Simulation summary

Calculations on NiCdZnO3 in Imm2 with MACE-MPA-0 (machine-learned potential) (remark: without LO-TO splitting) yield an ω_max(Γ) of 487 cm^-1. With DFT-LDA, we obtain for InLiO in P4/mmm (remark: without LO-TO splitting) an ω_max(Γ) of 388 cm^-1. With PET-OMat-S (machine-learned potential), we obtain for Ga3NPAs in P3m1 (remark: without LO-TO splitting) an ω_max(Γ) of 547 cm^-1. With PBE+D3(BJ), we obtain for WMo3S8 in P-6m2 (remark: without LO-TO splitting) an ω_max(Γ) of 469 cm^-1. With RPBE, we obtain for Cs2AgBiSb2 in P-4m2 (remark: without LO-TO splitting) an ω_max(Γ) of 112 cm^-1. With GGA-PBEsol, we obtain for ordered Mg0.25Cd0.5Zn0.25S in P3m1 (-3.6% strain applied along the [11-20] axis) (remark: without LO-TO splitting) an ω_max(Γ) of 380 cm^-1. With r²SCAN, we obtain for NiSi2 in Fm-3m (remark: without LO-TO splitting) an ω_max(Γ) of 334 cm^-1. With MACE-MPA-0 (machine-learned potential), we obtain for In2GaSb3 in I-4m2 (remark: without LO-TO splitting) an ω_max(Γ) of 188 cm^-1. With GGA-PBE, we obtain for a two-dimensional structure of YCl3 (remark: without LO-TO splitting) an ω_max(Γ) of 299 cm^-1. With SevenNet-l3i5 (machine-learned potential), we obtain for BaSnZrNbO6 in F-43m (remark: without LO-TO splitting) an ω_max(Γ) of 745 cm^-1. Calculations on AuCNS in P63mc with GGA-PBEsol (remark: without LO-TO splitting) yield an ω_max(Γ) of 2189 cm^-1. With PET-MAD-S 1.6 (machine-learned potential), we obtain for NaBr2F in P4/mmm (remark: without LO-TO splitting) an ω_max(Γ) of 292 cm^-1. Calculations on C in Fd-3m (+1% biaxial strain in the (111) plane, other dimensions held) with r2SCAN+D3(BJ) (remark: without LO-TO splitting) yield an ω_max(Γ) of 1324 cm^-1. Experiment gives unstrained C (diamond, Fd-3m) a highest zone-centre phonon of 1332 cm⁻¹ (single crystal, T2g, Raman). Calculations on a two-dimensional structure of WSeTe (+1% in-plane biaxial strain) with GGA-PBE (remark: without LO-TO splitting) yield an ω_max(Γ) of 270 cm^-1. Calculations on NbNiAl2 in I-4m2 ((001) plane strained biaxially by +1.5%) with GGA-PBEsol (remark: without LO-TO splitting) yield an ω_max(Γ) of 372 cm^-1. With PET-OMAD-S (machine-learned potential), we obtain for ZrCd2 in I4/mmm ((001) plane strained biaxially by -3%) (remark: without LO-TO splitting) an ω_max(Γ) of 174 cm^-1. Calculations on Li2PdCd in Fm-3m (constrained to the Li2PdAg lattice) with GGA-PBE (remark: without LO-TO splitting) yield an ω_max(Γ) of 419 cm^-1. Calculations on In2GaAlSb4 in Pm with PET-OMAD-S (machine-learned potential) (remark: without LO-TO splitting) yield an ω_max(Γ) of 298 cm^-1. Calculations on LiCaMg2 in P4/mmm ((001) plane strained biaxially by +3.6%) with GGA-PBE (remark: without LO-TO splitting) yield an ω_max(Γ) of 275 cm^-1. Calculations on PbBi2SnO6 in R3 with DFT-LDA (remark: without LO-TO splitting) yield an ω_max(Γ) of 562 cm^-1. With MACE-MPA-0+D3(BJ) (machine-learned potential), we obtain for SnSSe in P2/m (uniaxial ε_[001] = +3%, ε⊥ = 0) (remark: without LO-TO splitting) an ω_max(Γ) of 284 cm^-1. With r²SCAN, we obtain for α-CsPbBr3 (+1.5% strain applied along the [110] axis) (remark: without LO-TO splitting) an ω_max(Γ) of 92 cm^-1. With revPBE, we obtain for beta-LiRhO2 (remark: without LO-TO splitting) an ω_max(Γ) of 502 cm^-1. With GGA-PBEsol, we obtain for B2 RbI (remark: without LO-TO splitting) an ω_max(Γ) of 62 cm^-1. Measurements on RbI (Fm-3m) find a highest zone-centre phonon of 76 cm⁻¹ (film, far-infrared transmission). Calculations on ordered Ba0.5Ca0.5TiO3 in P4mm with GGA-PBEsol (remark: without LO-TO splitting) yield an ω_max(Γ) of 804 cm^-1. With Stillinger-Weber (force field), we obtain for wurtzite ZnS in P63mc (+2.25% uniaxial strain along [0001]) (remark: without LO-TO splitting) an ω_max(Γ) of 472 cm^-1. As measured, unstrained ZnS (F-43m) has a highest zone-centre phonon of 276.9 cm⁻¹ (inelastic neutron scattering at room temperature). Calculations on a two-dimensional structure of ordered MoSe0.5S1.5 (+1.6% in-plane biaxial strain) with CHGNet 0.3.0 (machine-learned potential) (remark: without LO-TO splitting) yield an ω_max(Γ) of 402 cm^-1. With GGA-PBEsol, we obtain for LiBPbO4 in I-4 (remark: without LO-TO splitting) an ω_max(Γ) of 913 cm^-1. With PET-OMAD-S (machine-learned potential), we obtain for ordered K0.5Na0.5AlTe2 in I422 (-1.5% strain applied along the [001] axis) (remark: without LO-TO splitting) an ω_max(Γ) of 335 cm^-1. With r²SCAN, we obtain for AlBN2 in R3m (+2% biaxial strain parallel to (0001), zero out-of-plane strain) (remark: without LO-TO splitting) an ω_max(Γ) of 1010 cm^-1. With GGA-PBE, we obtain for α-Co ((0001) plane strained biaxially by +1.6%) (remark: without LO-TO splitting) an ω_max(Γ) of 231 cm^-1. Calculations on WZ InAs with PW91 (remark: without LO-TO splitting) yield an ω_max(Γ) of 201 cm^-1. As measured, InAs (P63mc) has a highest zone-centre phonon of 217.2 cm⁻¹ (nanostructure, 78 K, Raman scattering).